Li2Nd2Ge3 (Cmcm) / r²SCAN / shear modulus μ: 51.0 GPa / Young's modulus E: 122 GPa / Poisson's coefficient ν: 0.19 / ρ: 6.00 g/cc / inverse volume compressibility: 66.3 GPa / universal elastic anisotropy (A$_{U}$): 0.27
RaFe$_{2}$P$_{2}$ (I4/mmm) / r²SCAN / computed band gap including spin-orbit coupling: 0.00 eV
Na3Sr3SbP2 (P-62m) / r²SCAN / band gap E$_{g}$ neglecting spin-orbit coupling (r2SCAN): 1.38 eV
EuMg5Sb4 (P-3m1), 121Sb Mössbauer spectrum / r2SCAN+rVV10 / average isomer shift relative to InSb: 1.42 mm/s
Sr$_{3}$Au$_{2}$Bi$_{2}$ (C2/m) / r2SCAN+rVV10 / average volume of strontium atoms by Bader partitioning: 20.7 Å³ / average volume of gold atoms by Bader partitioning: 31.1 Å³ / average volume of bismuth atoms by Bader partitioning: 46.6 Å³
Ba$_{2}$Al$_{2}$S$_{5}$ (C2/c) / r2SCAN+rVV10 / shortest Al–S bond length: 2.18 angstrom / shortest Ba–S bond length: 3.09 angstrom
CoGeAsO$_{6}$ (C2/c) / r2SCAN+U / magnetic moment: 0.0 Bohr magnetons per atom
TaMoO$_{5}$ (C2/c) / r2SCAN+U / 300 K effective density of valence-band states N$_{V}$: 7.8e+19 cm^-3 / splitting between the top valence band and the next same-spin band: 0.50 eV / energy separation between the spin-up and spin-down valence-band maxima: 0.60 eV
Fr$_{2}$NaEuBr$_{6}$ (Fm-3m) / r2SCAN+rVV10 / computed direct gap E$_{g}$^dir: 0.30 eV / computed band gap including spin-orbit coupling: 0.22 eV
PbAu$_{2}$Cl$_{8}$ (I422) / r2SCAN+rVV10 / valence-band hole effective mass within the ab plane: 3.1 mₑ / hole effective mass along c: 3.8 mₑ
CuNb$_{2}$O$_{6}$ (C2/m) / r²SCAN / DOS effective mass m$_{d}$* of the conduction band: 4.6 mₑ / conduction band effective density of states N$_{c}$ at 300 K: 2.5e+20 cm^-3 / ΔE to next CB (same spin): 2.28 eV / effective mass of holes: 8.3 mₑ / effective hole mass for density of states calculations: 6.6 mₑ / 300 K effective density of valence-band states N$_{V}$: 4.3e+20 cm^-3
TaFe2 (P63/mmc) / r²SCAN / Drude plasma frequency: 2.88 eV / √⟨v_F²⟩: 2.27 ×10⁵ m/s / product of electrical resistivity ρ and carrier mean free path λ: 14.9 ×10⁻¹⁶ Ω m² / smallest intraband plasma frequency: 2.74 eV / highest plasma frequency ω$_{p}$ in any direction: 2.95 eV / ρλ product along the best axis: 14.5 ×10⁻¹⁶ Ω m²
Nd3GaO6 (Cmc21) / r2SCAN shifted to the HSE06 gap / refractive index n$_{a}$ at 589 nm: 1.97 / refractive index at 589 nm for light polarized along b: 1.97 / RI at 589 nm (along c): 1.99
MnNiCuGa (F-43m) / r²SCAN / real part ε$_{1}$ of the complex permittivity for 633 nm light: -3.2 / imaginary part of the dielectric constant at a wavelength of 633 nm: 12
ZrAg$_{2}$Au (I-4m2) / r²SCAN / density of states at the Fermi level: 0.61 per eV per atom
TiPd$_{6}$Au$_{5}$ (Cmmm) / r²SCAN / reflectivity at 450 nm: 63 % / reflectivity at 550 nm: 65 % / reflectivity at 633 nm: 67 % / reflectivity at 650 nm: 67 %
Rb$_{2}$TcCl$_{5}$F (I4mm) / r2SCAN+rVV10 / Rb 4p electron count per atom (filled states): 6.0 / occupied Rb 4p band centre relative to the VBM: -9.11 eV / Tc 4d electron count per atom (filled states): 5.0 / occupied Tc 4d band centre relative to the VBM: -2.90 eV / Cl 3p electron count per atom (filled states): 5.5 / occupied Cl 3p band centre relative to the VBM: -2.17 eV
TlFe$_{2}$AuI$_{8}$ (C2/m) / r2SCAN+U+rVV10 / average volume of thallium atoms by Bader partitioning: 34.8 Å³ / average volume of iron atoms by Bader partitioning: 14.6 Å³ / average volume of gold atoms by Bader partitioning: 23.8 Å³ / average volume of iodine atoms by Bader partitioning: 47.1 Å³
Ag$_{2}$BiSnSe$_{4}$ (R3m) / r²SCAN / reflectivity at 450 nm: 55 % / reflectivity at 550 nm: 52 % / reflectivity at 633 nm: 53 % / reflectivity at 650 nm: 53 %
Na$_{14}$Ba$_{14}$CaN$_{6}$ (Fm-3m) / r²SCAN / bulk modulus: 8 GPa
Cs4Pa3NpS12 (Im-3m) / r2SCAN+rVV10 / heat of formation: -1.8 eV/atom
PdAsS (Pbcn) / r2SCAN+rVV10 / volume: 20 Å³ per atom [lab value: PdAsS (P213): volume = 17.56 Å³/atom (diffraction)]
NiRhIr4 (P4/mmm) / r²SCAN / 11 component of the elastic stiffness tensor in Voigt notation: 621 GPa / 12 component of the elastic stiffness tensor in Voigt notation: 168 GPa / 13 component of the elastic stiffness tensor in Voigt notation: 233 GPa / 33 component of the elastic stiffness tensor in Voigt notation: 481 GPa / 44 component of the elastic stiffness tensor in Voigt notation: 232 GPa / 66 component of the elastic stiffness tensor in Voigt notation: 171 GPa
Mg$_{3}$Au$_{2}$ (P-3m1) / r²SCAN / average volume of magnesium atoms by Bader partitioning: 6.9 Å³ / average volume of gold atoms by Bader partitioning: 39.6 Å³